Compound  Space group  System  Functional  Remark  Result  experiment
TiO  P-62m  -  DFT (LDA)  -  mean density of states in a window of roughly ±0.2 eV centred on E_F 0.177 states/eV per atom  -
Rb₃Tl₂InO₆  C2/m  -  TASK  -  average electron effective mass 0.40 m_e  -
Ta₂Pb  I4/mmm  -  MS2  -  mean atomic volume 19.4 Å³ per atom  -
BaCaZnP2  Cmc21  -  DFT-PBEsol  doubtful  ε_∞ (isotropic average) 10.53; average lattice thermal conductivity at 300 K 2.889 W m⁻¹ K⁻¹; κ_l,avg (300 K, no isotope scattering) 2.912 W m⁻¹ K⁻¹; static refractive index n(0) averaged over directions 3.245  -
TiAg₂  P6/mmm  -  PET-OMat-S (machine-learned potential)  -  θ_D^el 264.9 K  -
LiNbO3-type ZnGeO₃  -  -  DFT-PBEsol  -  energy per atom referenced to the R3̄ structure 61.96 meV/atom  -
RuIrAu₂  I4̄m2  -  PBEsol+DMFT  doubtful: differences from other cells or methods may come from unequal k-meshes, smearings or other settings  QP mass enhancement 1.203  -
K₃In₂Cl₅  I4/mmm  at the lattice parameters of K₃In₂Br₅  TPSS  -  computed band gap 2.60 eV  -
HfScAu₈Zn₂  P1̄  at 4.5 GPa  DFT-HSE06  -  mean atomic volume 17.0 Å³ per atom  -
Nb3Te2  I4/mmm  -1% biaxial strain in the (001) plane  HSE06+D3(BJ)  -  mean density of states in a window of roughly ±0.2 eV centred on E_F 0.428 states/eV per atom; E_strain 4.583 meV/atom; average in-plane stress (tensile positive) -3.505 GPa  -
PdSn2  Fm-3m  -  DFT-r2SCAN  -  mean atomic volume 22.8 Å³ per atom  PdSn2 (I41/acd): volume = 21.37 Å³/atom (diffraction)
ordered Hf₀.₅Zr₀.₅O₂  P4̄m2  at 10 GPa  DFT-r2SCAN  -  lattice constant a 3.539 Å; lattice parameter c 5.087 Å; volumetric mass density 8.697 g/cc; nearest-neighbor distance averaged over all atoms 2.061 Å; shortest center-to-vertex distance in the Zr coordination polyhedron 2.067 Å; maximum first-shell bond length around zirconium 2.067 Å  -
LiCu2Si  Fm-3m  at 15 GPa  DFT-PBEsol  without LO-TO splitting  ω_max(Γ) 512 cm⁻¹  -
NbMoN  P4/nmm  -2% (001) biaxial strain  DFT-r2SCAN  -  mean density of states in a window of roughly ±0.2 eV centred on E_F 0.263 states/eV per atom; E_strain 21.67 meV/atom; average in-plane stress (tensile positive) -14.22 GPa  -
V₂Ru₃Ir₃  P6̄m2  -  PET-MAD-S 1.6 (machine-learned potential)  -  ΔE_f -0.40 eV atom⁻¹  -
CdInSbS  R3m  -  PET-OMAD-S (machine-learned potential)  -  mean atomic volume 29.7 Å³ per atom  -